Simulation summary

crystal  space group  case  functional  remark  calculated smallest valence-to-conduction band gap at the same k-point [eV]  observed
CsCl  Pm3̄m, #221  -  GW (G0W0@LDA)  -  7.787  band gap = 8.3 eV (CsCl type, mostly low-temperature values)
wurtzite MgTe  -  -  DFT (PBE)  -  2.505  band gap = 3.49 eV (β, wurtzite, direct)
GaAlIn₂N₄  Pmm2, #25  -  PBE+D3(BJ)  -  0.793  -
CdZnSn₂O₆  R3, #146  -0.5% (0001) biaxial strain  PBE0@PBE  -  3.489  -
Lu₂S₃  R3̄c, #167  ε_[112̄0] = -1%, uniaxial  optB88-vdW  -  2.580  -
InAl4P5  R3m  -  DFT (PBE)  -  2.037  -
Sb₂Se₃  -  free-standing 2D crystal  LAK  -  1.229  -
Hf₅SiN₈  I4̄, #82  -  DFT-LDA  -  1.745  -
La2Si3O9  P63/m  -  HSE06@PBE  doubtful  6.954  -
GeSb₂Se₂Te₂  -  free-standing 2D crystal  TPSS  -  0.653  -
Cd₄ZnSeS₄  Cm, #8  ε_[010] = -1.2%, uniaxial  HSE06@PBE  -  1.895  -
Sr₂TiSnO₆  Fm3̄m, #225  -  DFT (PBEsol)  -  3.215  -
Li2SrNb2O7  I4/mmm  -  WC  -  1.994  -
NaSrP  P-62m  +1% biaxial strain in the (0001) plane  HSE06@PBE  -  1.868  -
BiSb₅S₉  -  free-standing 2D crystal  PBE0@PBE  -  1.914  -
Rb2TeCl3I3  R3m  on the lattice of Cs2TeCl3I3  DFT-LDA  -  1.929  -
yavapaiite-type BaSnP₂O₈  -  ε_[001] = +0.8%, uniaxial  HSE06@PBE  -  5.964  unstrained BaSnP2O8 (C2/m): optical gap = 3.65 eV (UV absorption edge, UV-Vis absorption)
ordered PtS₀.₅Se₁.₅  -  free-standing 2D crystal, +2.4% in-plane biaxial strain  r2SCAN meta-GGA  -  1.458  -
Y2CdP2Br2  R3m  -1.5% biaxial strain in the (0001) plane  DFT (PBE)  -  0.480  -
Ta₃VO₁₀  Pm, #6  -  LAK  -  2.007  -
RbCaInP₂  P4̄m2, #115  +1.2% (001) biaxial strain  HSE06@PBE  -  1.558  -
wurtzite GaN  P6₃mc, #186  -  HSE06 hybrid DFT  -  3.038  band gap = 3.34 eV
GeBiSb₃Se₇  P3m1, #156  -  PW91  doubtful: the gap is so narrow that the bands may be crossed or inverted  0.063  -
ZrS2  P42/nmc  -  vdW-DF-cx  -  0.800  -
InOF  Fddd, #70  +4.5% shear, axes [100] and [010]  HSE06@PBE  -  2.984  -
In₂GaAlO₆  P6̄m2, #187  +3.6% (0001) biaxial strain  GW (G0W0@PBE)  -  3.336  -
ordered In₀.₅Sc₀.₅N  P3m1, #156  ε_[11̄00] = +1%, uniaxial  PBE0  -  3.156  -
TaNb₂AsO₁₀  Pm, #6  ε_[010] = -3%, uniaxial  HSE06 hybrid DFT  -  2.263  -
Al4P2AsSb  Pmm2  -  HSE06@PBE  -  1.304  -
wurtzite ZnO  P6₃mc, #186  -  DFT (PBEsol)  -  0.681  band gap = 3.38 eV (wurtzite)
w-BN  -  -1.2% (0001) biaxial strain  HSE06 hybrid DFT  -  10.03  BN (hexagonal (h-BN), P63/mmc): smallest direct gap = 6.4 eV (film, 300 K, photocurrent spectroscopy)
GaAlO₃  Cm, #8  (010)-plane biaxial strain: -3%, cell clamped out of plane  DFT (PBE)  -  3.539  GaAlO3 (alloy, R-3c): band gap = 6.45 eV (film, XPS energy-loss onset)